First-principles data

r²SCAN gives cubic HfTiF6 (space group Fm-3m) an enthalpy of formation of -3.72 eV atom⁻¹.

r²SCAN+rVV10 predicts that monoclinic GeS2 (space group P21/m) has an enthalpy of formation of -0.34 eV atom⁻¹. Measurements on GeS2 (P21/c) find a formation enthalpy of -125 kJ/mol (at 298 K, by fluorine bomb calorimetry).

r²SCAN predicts that MnAs (space group P4/nmm) has an enthalpy of formation of -0.18 eV atom⁻¹. In the lab, MnAs (NiAs type, P63/mmc) shows a formation enthalpy of -57.7 kJ/mol (298 K).

r²SCAN gives rhombohedral Ca6Hf13N19 (space group R-3) an enthalpy of formation of -1.80 eV atom⁻¹.

r²SCAN predicts that Ag3SbS3 (space group P21/c) has an enthalpy of formation of -0.22 eV atom⁻¹. Experimentally, Ag3SbS3 (R3c) has a formation enthalpy of -141 kJ/mol, or -0.209 eV/atom (298 K, EMF).

r²SCAN+rVV10 predicts that trigonal YAl3Te6 (space group P-31c) has an enthalpy of formation of -0.79 eV atom⁻¹.

HSE gives orthorhombic YAcO3 (space group Pnma) an enthalpy of formation of -3.57 eV atom⁻¹.

r²SCAN gives orthorhombic InAlO3 (space group Pnma) an enthalpy of formation of -2.56 eV atom⁻¹.

HSE gives orthorhombic Zn5SbO7F (space group Imm2) an enthalpy of formation of -1.61 eV atom⁻¹.

r²SCAN+rVV10 gives PbCdBr4 (space group I41/a) an enthalpy of formation of -1.01 eV atom⁻¹.

HSE predicts that trigonal Al2TeO6 (space group P321) has an enthalpy of formation of -2.16 eV atom⁻¹.

r²SCAN predicts that tetragonal VAl (space group P4/mmm) has an enthalpy of formation of -0.30 eV atom⁻¹.

r²SCANh gives monoclinic La2IrTa3O12 (space group P21) an enthalpy of formation of -3.06 eV atom⁻¹.

r²SCAN gives orthorhombic BaY4AcO8 (space group Pmn21) an enthalpy of formation of -3.54 eV atom⁻¹.

r²SCAN predicts that TiMo3C3 (space group Pmma) has an enthalpy of formation of -0.33 eV atom⁻¹.

r²SCAN+rVV10 gives cubic Nd4Te3 (space group I-43d) an enthalpy of formation of -1.45 eV atom⁻¹.

r²SCAN gives hexagonal Hf10C6As5 (space group P-6m2) an enthalpy of formation of -1.00 eV atom⁻¹.

r²SCAN gives triclinic Y15Ga3TeS11 (space group P1) an enthalpy of formation of -1.93 eV atom⁻¹.

r²SCAN+rVV10 gives trigonal CaSbAsO6 (space group P312) an enthalpy of formation of -2.05 eV atom⁻¹.

r²SCAN gives orthorhombic LiBaCuS2 (space group Fddd) an enthalpy of formation of -1.49 eV atom⁻¹.

r²SCAN predicts that BaPt2In2 (space group I4/mmm) has an enthalpy of formation of -0.79 eV atom⁻¹.

r²SCAN predicts that GaAlSb2 (space group R3m) has an enthalpy of formation of -0.25 eV atom⁻¹.

vdW-DF3-opt2 predicts that GaAs (space group Pnma) has an enthalpy of formation of -0.14 eV atom⁻¹. In experiments on GaAs (F-43m), the formation enthalpy is -71 kJ/mol (298 K).

r²SCAN predicts that Pb3V2O8 (space group R-3m) has an enthalpy of formation of -2.05 eV atom⁻¹. Experiment gives Pb3V2O8 (P21/c) a formation enthalpy of -2374 kJ/mol (298 K).